DFT results

Compound	Space group	Case	Method	Remark	V/N [Å3/atom]	measured
TaP	Pnma	-	DFT-LDA	-	15.4	-
Lu4Ir2AgAuC2	I4/mmm	-	DFT (PBEsol)	-	17.6	-
GaPt₂Ag₄Si	P6̄m2	-	HSE06 hybrid DFT	-	17.4	-
Rh₃La₂Ge	R3̄m	-	DFT (PBEsol)	-	18.4	-
Co₂N	Pnnm	biaxial ε_∥ = +2.4%, (001) plane	r2SCAN meta-GGA	-	9.1	unstrained Co2N (Pnnm): volume 9.52 Å³/atom (diffraction)
B2 RuV	-	[111] axis strained uniaxially by +1.5%	DFT (PBEsol)	-	13.2	unstrained RuV (Pm-3m): volume 13.37 Å³/atom (diffraction)
ZnSiO3	Amm2	-	MACE-MPA-0 (machine-learned potential)	-	13.5	ZnSiO3 (C2/c): volume 11.05 Å³/atom (diffraction)
GaPdPt₂	P4/mmm	-	HSE06 hybrid DFT	-	14.8	-
Ag₅YBa₂S₆	C2/m	biaxial ε_∥ = -0.5%, (010) plane	PET-MAD-S 1.6 (machine-learned potential)	-	23.2	-
Pb₃HfO₈	Immm	-	SCAN+rVV10	-	13.5	-
L1₁-ordered CuPt	-	biaxial ε_∥ = +4.5%, (112̄0) plane	r2SCAN meta-GGA	-	14.4	-
LiIrSe2	R-3m	-	r2SCAN meta-GGA	-	18.6	-
Cs4Ag2TaNbSe8	F222	-	DFT (PBEsol)	-	34.1	-
SnHgSr	P6₃mc	[0001] axis strained uniaxially by +2%	HSE06 hybrid DFT	-	29.5	-
BiMgK	P4/nmm	at a pressure of 8 GPa	HSE06 hybrid DFT	-	27.1	-
CsNaAg2Se2	P-3m1	-	PBEsol+D3	-	25.1	-
Al₆GaSb₇	I4̄m2	-	DFT (PBEsol)	-	29.1	-
TlK₂AsCl₆	R3	biaxial ε_∥ = -0.8%, (112̄0) plane	r2SCAN meta-GGA	-	31.3	-
ordered Mg₀.₅Zn₀.₅O	Cmmm	at a pressure of 4.5 GPa	DFT (PBEsol)	-	11.9	-
LuTi2Al4	I4/mmm	-	r2SCAN+SOC	-	17.8	-
PtMn₂W	P4/mmm	-	MACE-MPA-0 (machine-learned potential)	-	13.8	-
In₂Au	P4/mmm	-	DFT (PBEsol)	-	22.6	In2Au (Fm-3m): volume 22.91 Å³/atom (diffraction)
TiSi3C4	P3m1	-	PET-MAD-S 1.6 (machine-learned potential)	-	11.0	-
Ru₂SrO₆	P3̄1m	-	PET-MAD-S 1.6+D3(BJ) (machine-learned potential)	-	13.4	-
K2SrLa3Ca6	I4mm	-	SOGGA	-	44.2	-
orthorhombic PtSi	Pnma	-	PET-OMAD-S (machine-learned potential)	-	14.9	volume 14.95 Å³/atom (diffraction)
V₂MgO₆	C2/m	-	r2SCAN meta-GGA	doubtful: the cells may differ in a second way, such as a distortion that only some of them made, so their differences needn't come from the stated change	13.0	volume 11.28 Å³/atom (diffraction)
AlNbZr	P6₃/mmc	-	WC	-	18.4	-
HfTeHBr	R3m	-	r2SCAN+D3(BJ)-ATM+SOC	-	21.0	-
Ga₂N	R3̄m	-	r2SCAN meta-GGA	-	12.4	-
Cs₂S	Fm3̄m	-	AM05	-	45.0	Cs2S (Pnma): volume 39.93 Å³/atom (diffraction)
BeCd3S4	I-42m	-	HSE06 hybrid DFT	-	22.1	-